crystal; symmetry; method; volume [Å3/atom]; experiment
α-quartz germania; P3_221; rigid-ion Morse (force field); 16.6; volume 13.54 Å³/atom (298 K, diffraction)
vanadium tin selenide (VSn2Se6); P-3m1; PBE+D3(BJ); 23.4; -